Simulation summary

formula, space group, case, experiment, theory, result
Ge2 N2 O1, "P63/m, no. 176", -, -, HSE06, computed least direct gap 4.66 eV
Na8Pd4TeS7, Pm, -, -, HSE06 with spin-orbit coupling, overall share of the valence edge's spins on one axis in HSE06 98 %; valley splitting of the valence edge in HSE06 0.000 meV; share of Rashba's pattern in the valence edge's spins in HSE06 50 %
CdZnAs2, Pca21, -, -, r²SCAN+rVV10, bulk modulus 63 GPa
O2 Sn1 Zr2, "I4/mmm, no. 139", -, -, r2SCAN, net magnetic moment 0.00 μB/atom
Au1 Be2 Cu1, "Fm-3m, no. 225", (111) surface, -, r2SCAN, work function 4.40 eV
ordered Hf0.75Zr0.25C, "Pm-3m, no. 221", -, -, r2SCAN, bulk modulus 242 GPa
B3 Cr2, "Cmcm, no. 63", -, -, r2SCAN, largest atomic moment 1.70 μB; magnetisation 0.00 T; size of the spin polarisation at Fermi level 0.00 %
Ge1 K1 Sb1, "P63mc, no. 186", "temperature: 300, bands: hse06, carriers: electrons, doping: 19", -, perturbation theory (r²SCAN), "electronic permittivity, as AMSET was given it 10.2"
GaGePN4, R3, -, -, HSE06, computed band gap 4.80 eV
FeSi-type OsSi, "P213, no. 198", "temperature: 600, bands: hse06, carriers: holes, doping: 19", -, "derived from AMSET without the carriers' screening of phonons (r²SCAN's bands fitted to HSE06's, with spin-orbit coupling), and from the phonons' Boltzmann equation (r²SCAN)", peak figure of merit with holes at 600 K for the lattice scaled from 300 K 0.21
Co1 Pd5, "Cmmm, no. 65", -, -, r2SCAN, net magnetic moment 0.66 μB/atom
Cs3 Cu1 O3, "P21/c, no. 14", -, -, r²SCAN+U, volume 22.7 Å³/atom
Au3 Hf1 Sc2, "P21/m, no. 11", -, -, r2SCAN, volume 19.8 Å³/atom
Ga1 P1 S1 Zn1, "R3m, no. 160", -, -, "HSE06 with spin-orbit coupling where it matters, at 300 K", density-of-states mass of the electrons in HSE06 2.25 mₑ
CsCl-type CuBe, -, -, volume 9.82 Å³/atom (diffraction), revTPSS, volume 9.4 Å³/atom
Ca3 F2 O12 Ta4, "R-3m, no. 166", -, -, HSE06, computed band gap 5.09 eV